formula; space group; system; theory; remark; result; experiment
tetragonal Ti₅Al₁₁(114) surface; P4mm; -; r2SCAN; -; non-dissociative N₂ adsorption energy with the r2SCAN functional -1.62 eV; -
tetragonal ScTi₂Ir₂; I4/mmm; -; r2SCAN; -; "G 26 GPa; Young modulus 75 GPa"; -
hexagonal Pd₃Pt₄; P6₃/m; -; r2SCAN; -; net spin moment 0.00 μB/atom; -
monoclinic AuO(100) surface; C2/m; -; r2SCAN; -; γ_surf 0.12 J/m^2; -
orthorhombic Ti₃InO; Cmcm; spin polarisation off; r2SCAN; -; mean atomic volume 14.9 Å^3/atom; -
cubic SrW₃₁; Fm3̄m; -; r2SCAN; -; bulk modulus B_0 288 GPa; -
monoclinic RbAuSnSe₃; C2/m; -; r2SCAN+rVV10; -; calculated VBM–CBM gap 1.25 eV; -
Y2Tc3Al; R-3m; -; r2SCAN; -; "mass density 7.48 g cm⁻³; energy relative to the most stable decomposition products -35 meV/atom; cohesive energy 5.45 eV atom⁻¹; total DOS at the Fermi energy 0.62 per eV per atom"; -
tetragonal Y₂CuIn₈; P4/mmm; -; r2SCAN; -; enthalpy of formation -0.39 eV atom⁻¹; -
monoclinic Na₂SnSe₃; P2₁/c; -; r2SCAN+rVV10; -; calculated direct band gap 1.80 eV; -
trigonal LiTbCu₂P₂(0001) surface; P3̄m1; -; r2SCAN; on (0001), N next to Cu and Li, H to P; final-state energy for NH₃ dissociation onto adjacent sites (r2SCAN) 0.46 eV; -
Na4HgSe3; Cc; (310) surface; r2SCAN+rVV10; -; γ_surf 0.28 J/m^2; -
Al2Se2S; Imm2; -; HSE06; -; "calculated direct band gap 3.17 eV; calculated band gap with SOC 3.17 eV"; -
AlGeTe; R-3m; neutral Te vacancy; r2SCAN; -; M_tot(with vacancy) − M_tot(pristine) 0.00 μ_B; -
tetragonal Zr₂CdAl; P4/mmm; -; r2SCAN; -; "mass density 6.61 g cm⁻³; energy relative to the most stable decomposition products 17 meV/atom; cohesive energy 4.35 eV atom⁻¹; total DOS at the Fermi energy 0.71 per eV per atom"; -
tetragonal AgZn₂InTe₄; I4̄2m; -; HSE06; -; calculated direct band gap 1.46 eV; -
tetragonal ThRu₂Ge₂(001) surface; I4/mmm; -; r2SCAN; -; WF 2.83 eV; -
trigonal GaGeO₃; P3̄1m; -; HSE06; -; calculated direct band gap 4.03 eV; -
cubic VMnCoGa; P4̄3m; -; r2SCAN; -; bulk modulus B_0 96 GPa; -
orthorhombic PdPS; Pbcn; -; the study of doping limits (r2SCAN+rVV10, against HSE06's band edges); -; "depth of the n-type pinning level below the bottom of the conduction band -0.48 eV; lowest Fermi level attainable by p-type doping, referenced to the VBM -0.16 eV"; -
TiTa6W5; Immm; (001) surface; r2SCAN; -; γ_surf 2.89 J/m^2; -
β-PbO; Pbcm; -; G0W0 with spin-orbit coupling; -; calculated VBM–CBM gap 2.97 eV; band gap 2.7 eV (at an unstated temperature)
rhombohedral MnZrO₃(112̄0) surface; R3c; -; r2SCAN; -; γ_surf 1.46 J/m^2; -
orthorhombic Ba₂ZnAs₂; Ibam; neutral vacant Zn site; r2SCAN; -; M_tot(with vacancy) − M_tot(pristine) 0.00 μ_B; -
zinc-blende Ge₀.₅Si₀.₅; -; -; HSE06 with spin-orbit coupling where it matters, at 300 K; -; HSE06 density-of-states hole mass m_dh 0.52 m_e; -
PdCdSb; F-43m; -; r2SCAN; -; enthalpy of formation -0.37 eV atom⁻¹; -
rhombohedral Ta₅W₂(101̄4) surface; R3̄m; -; r2SCAN+rVV10; -; γ_surf 3.48 J/m^2; -
monoclinic NbSiTe₆; C2/m; -; r2SCAN+rVV10; -; net spin moment 0.00 μB/atom; -
tetragonal ordered CuIn₀.₅Ga₀.₅Se₂; I4̄; -; HSE06; -; "calculated direct band gap 1.08 eV; calculated band gap with SOC 1.00 eV"; -
monoclinic ordered Sc₀.₂₅Ga₀.₇₅N(111̄) surface; Cm; -; band alignment in G0W0 (on r2SCAN's bands); from the mean of two faces 2.2 eV apart; "G0W0 ionization potential 6.26 eV; electron affinity χ at the G_0W_0 level 2.71 eV"; -
hexagonal ordered Mo₂Ga₀.₅Al₀.₅C; P6̄m2; -; r2SCAN; -; enthalpy of formation -0.15 eV atom⁻¹; -
orthorhombic BaRhSn₄; Cmcm; -; r2SCAN+rVV10; -; calculated VBM–CBM gap 0.00 eV; -